DFT results

hexagonal Y5Ge3 (space group P63/mcm)
functional: WC
average DOS within approximately ±0.4 eV of the Fermi level: 0.648 states/eV per atom

tetragonal carbon dioxide (space group P42/mnm), under 2 GPa
functional: PBE0
calculated direct band gap: 10.41 eV

hexagonal BaRh3Sn2 (space group P6/mmm), biaxial ε∥ = -2%, (11-20) plane
functional: r2SCAN+SOC
mean atomic volume: 20.7 A^3/atom

tetragonal ThCuNO (space group P4/nmm)
functional: HSE
remark: doubtful: it includes the strain energy of another functional's geometry
formation energy per atom: -1.65 eV atom⁻¹

Mg6Te5Se (space group C2/m)
functional: vdW-DF2
remark: without LO-TO splitting
maximum zone-center phonon frequency (no LO-TO splitting): 267 cm^-1

triclinic C7H5NO5 (space group P-1), biaxial ε∥ = +0.75%, (001) plane
functional: HSE06+D3
cell length a: 5.115 Å
b: 8.879 Å
c: 9.271 Å
mass per unit volume: 1.700 g/cm3
⟨dNN⟩: 1.151 Å
minimum first-shell coordination distance d_min of H: 0.985 Å
observed: C7H5NO5 (P-1): a = 5.125, b = 8.776, c = 9.267 Å (single crystal, 120 K, single-crystal diffraction, on the paper's own axes)

tetragonal TaAgCu (space group P4/nmm)
functional: SCAN
calculated E_gap: 0.00 eV

hexagonal Hf3GeN2 (space group P63/mmc)
functional: GGA-PBEsol
mean atomic volume: 13.6 A^3/atom

monoclinic Rb2LaYTe4 (space group P2/m)
functional: MS1
formation energy per atom: -1.55 eV atom⁻¹

SrIn2As2 (space group R-3m)
functional: vdW-DF3-opt2
calculated E_gap: 0.00 eV

orthorhombic RhIn2 (space group Fmmm)
functional: PET-OMat-S (machine-learned potential)
formation energy per atom: -0.31 eV atom⁻¹

monoclinic GaAl4B3As8 (space group Cm)
functional: GGA-PBEsol
calculated E_gap: 0.44 eV

monoclinic SrN6 (space group P21/m), +0.5% uniaxial deformation along [100]
functional: PBEsol+D3(BJ)
calculated direct band gap: 3.830 eV

tetragonal Nb2WGe2 (space group P4/mbm)
functional: r2SCAN+SOC
average DOS within approximately ±0.2 eV of the Fermi level: 0.562 states/eV per atom

monoclinic Pb2Cd2STe3 (space group C2/m)
functional: MACE-MPA-0 (machine-learned potential)
mean atomic volume: 30.0 A^3/atom

trigonal Mo2V2S3Te5 (space group P3m1)
functional: DFT-LDA
average DOS within approximately ±0.4 eV of the Fermi level: 0.437 states/eV per atom
spin polarisation near the Fermi level: -11.18 %
maximum local spin moment: 0.622 Bohr magnetons

orthorhombic Mg2CoCuN2 (space group Pmmm)
functional: r²SCAN
mean atomic volume: 12.3 A^3/atom

orthorhombic Cd5Zn2Se3Te4 (space group Imm2)
functional: GGA-PBEsol
mean atomic volume: 23.9 A^3/atom

triclinic ScBiSe3 (space group P-1)
functional: r²SCAN
mean atomic volume: 28.2 A^3/atom

tetragonal ZrNi2Si2 (space group I4/mmm), biaxial ε∥ = +1%, (001) plane
functional: r²SCAN
average DOS within approximately ±0.2 eV of the Fermi level: 0.520 states/eV per atom
strain energy: 1.977 meV/atom
mean biaxial stress (tension positive): 2.391 GPa

Zr3TaCr8 (space group R3m)
functional: HSE
calculated E_gap: 0.00 eV

rutile tantalum dioxide (space group P42/mnm)
functional: r²SCAN
mean atomic volume: 11.8 A^3/atom
observed: TaO2 (I41/a): volume = 11.31 Å³/atom (diffraction)

MnH2 (space group Fm-3m)
functional: HSE
calculated E_gap: 0.00 eV

trigonal PbInAlF6 (space group P312)
functional: GGA-PBEsol
mean atomic volume: 17.7 A^3/atom

trigonal HfTiSi2C4 (space group P3m1)
functional: r²SCAN
mass per unit volume: 5.537 g/cm3
⟨dNN⟩: 1.956 Å
cell length a: 3.263 Å
c: 10.76 Å
average of the 4 shortest interatomic distances from the Ti site: 2.017 Å

MnBr3 (space group R-3), spins ferromagnetic
functional: r2SCAN+rVV10
cell length a: 6.425 Å
c: 18.15 Å
mass per unit volume: 4.524 g/cm3
⟨dNN⟩: 2.542 Å

rhombohedral B5PAs3Sb (space group R3m)
functional: r²SCAN
formation energy per atom: -0.02 eV atom⁻¹

Ba3As2Bi (space group P-62m)
functional: rMS-RPBEl
hole conductivity effective mass (directional harmonic mean): 0.695 m₀

tetragonal PbMgS2 (space group I-42d)
functional: WC
electron effective mass m*: 0.50 m₀

Ga3SbN2As2 (space group Pm), on the lattice of Ga3AlN2As2
functional: r²SCAN
⟨dNN⟩: 2.086 Å
average Sb-site bond length (first coordination sphere): 2.213 Å

monoclinic Al2SeS (space group P2/m)
functional: PET-MAD-S 1.6 (machine-learned potential)
remark: without LO-TO splitting
maximum zone-center phonon frequency (no LO-TO splitting): 465 cm^-1

trigonal Pt2Cu4Al9 (space group P-3m1)
functional: r²SCAN
average DOS within approximately ±0.4 eV of the Fermi level: 0.226 states/eV per atom